Simulation summary

[DFT-r2SCAN] VPdS2 (P-6m2): DOS near E_F (about ±0.2 eV) = 0.594 states/eV per atom, ⟨v_F⟩ = 2.970 10⁵ m/s, G_Hill = 55.63 GPa, polycrystalline Young's modulus (Hill) = 144.2 GPa, stiffness matrix element C11 = 167.4 GPa, stiffness matrix element C12 = 54.01 GPa
[DFT-r2SCAN] NbS (P-6m2): DOS near E_F (about ±0.2 eV) = 0.602 states/eV per atom, ⟨v_F⟩ = 5.764 10⁵ m/s
[rSCAN] CoPt3 (P4/mmm): DOS near E_F (about ±0.2 eV) = 0.849 states/eV per atom, ⟨v_F⟩ = 4.752 10⁵ m/s, spin polarization ratio near the Fermi energy = -43.14 %, G_Hill = 94.25 GPa, polycrystalline Young's modulus (Hill) = 251.1 GPa, stiffness matrix element C11 = 446.4 GPa
[DFT-PBEsol] Fe4Pt3Mn (Pmmm): DOS near E_F (about ±0.2 eV) = 1.009 states/eV per atom, spin polarization ratio near the Fermi energy = -24.18 %, G_Hill = 72.94 GPa, polycrystalline Young's modulus (Hill) = 193.0 GPa, largest on-site spin moment = 3.112 μB, Voigt-Reuss-Hill Poisson ratio ν_VRH = 0.323
[OFR2] VW2 (I4/mmm), on the lattice of VMn2: DOS near E_F (about ±0.2 eV) = 0.394 states/eV per atom, ⟨v_F⟩ = 9.321 10⁵ m/s
[r²SCAN+D3(BJ)-ATM] Sc2CuGa3 (P3m1): DOS near E_F (about ±0.2 eV) = 0.198 states/eV per atom
[DFT-r2SCAN] CaMn2Sb2 (P-3m1) (remark: not the ground state): DOS near E_F (about ±0.2 eV) = 0.679 states/eV per atom, spin polarization ratio near the Fermi energy = -30.42 %, largest on-site spin moment = 3.970 μB; vs experiment: ordered moment = 2.8 μB (trigonal CaAl2Si2-type, for Mn, neutron diffraction)
[MS-B86bl] ZrTiVTe6 (Cm) (remark: not the ground state): DOS near E_F (about ±0.2 eV) = 0.360 states/eV per atom, spin polarization ratio near the Fermi energy = 35.37 %, largest on-site spin moment = 1.734 μB
[DFT-r2SCAN] MgIr2Ga2 (P4/mbm), at 6 GPa: DOS near E_F (about ±0.2 eV) = 0.229 states/eV per atom
[DFT-HSE06] Rh8Ge (I4/mmm): DOS near E_F (about ±0.2 eV) = 0.978 states/eV per atom
[DFT-r2SCAN] Ti2PbN (R-3m): DOS near E_F (about ±0.2 eV) = 0.551 states/eV per atom, ⟨v_F⟩ = 4.684 10⁵ m/s
[DFT-HSE06] Fe5CoRh2 (I4/mmm), under biaxial strain of -1.5% in the (001) plane: DOS near E_F (about ±0.2 eV) = 0.174 states/eV per atom, spin polarization ratio near the Fermi energy = 2.41 %, largest on-site spin moment = 3.392 μB, strain energy = 5.794 meV/atom, half-trace of the in-plane stress tensor (compression negative) = -4.865 GPa
[WC] BaYGe2 (Cmcm): DOS near E_F (about ±0.2 eV) = 0.714 states/eV per atom
[DFT-r2SCAN] VMnAl2 (P4/mmm), under biaxial strain of -3% in the (001) plane: DOS near E_F (about ±0.2 eV) = 0.485 states/eV per atom, ⟨v_F⟩ = 4.136 10⁵ m/s, spin polarization ratio near the Fermi energy = -28.93 %, largest on-site spin moment = 3.044 μB
[HSE12s+SOC] VPt4Si5 (P3m1): DOS near E_F (about ±0.2 eV) = 0.282 states/eV per atom
[DFT-PBEsol] ScTaPt4Ga2 (P-6m2): DOS near E_F (about ±0.2 eV) = 0.443 states/eV per atom
[DFT-PBEsol] ZrCu6Al (P4/mmm), in the ZrPt6Al lattice: DOS near E_F (about ±0.2 eV) = 0.598 states/eV per atom, G_Hill = 18.70 GPa, polycrystalline Young's modulus (Hill) = 51.26 GPa, stiffness matrix element C11 = 81.02 GPa, stiffness matrix element C12 = 73.04 GPa, stiffness matrix element C13 = 52.38 GPa
[DFT-PBEsol] CoPtAgCu (Pmm2), in the CoNiAgCu lattice: DOS near E_F (about ±0.2 eV) = 0.974 states/eV per atom, ⟨v_F⟩ = 2.898 10⁵ m/s, spin polarization ratio near the Fermi energy = -57.30 %, G_Hill = 79.91 GPa, polycrystalline Young's modulus (Hill) = 220.1 GPa, largest on-site spin moment = 1.465 μB
[DFT-PBEsol] MoCu5 (P-62m), in the MoNi5 lattice: DOS near E_F (about ±0.2 eV) = 0.424 states/eV per atom
[DFT-PBEsol] Mg4IrPtAl2 (P-6m2): DOS near E_F (about ±0.2 eV) = 0.441 states/eV per atom
[DFT (LDA)] ordered Ba0.5Sr0.5InP (P-3m1), in the BaSrAg2P2 lattice: DOS near E_F (about ±0.2 eV) = 0.307 states/eV per atom
[r²SCAN+SOC] Sc2FeGa4Sn2 (I4/mmm), under biaxial strain of +1.5% in the (001) plane, other dimensions fixed (remark: doubtful): DOS near E_F (about ±0.2 eV) = 0.252 states/eV per atom
[DFT (LDA)] Co3Zn2Ga (P-3m1): DOS near E_F (about ±0.2 eV) = 1.120 states/eV per atom
[WC] MgHf4Co5 (P4/mmm): DOS near E_F (about ±0.2 eV) = 0.985 states/eV per atom